First-principles data

[a calculation of Ce³⁺'s light (PBEsol ΔSCF and a learned potential's force constants)] KGd(CO3)2 (space group C2/c, no. 15): width of each of the two Ce³⁺ emission bands at room temperature = 241 meV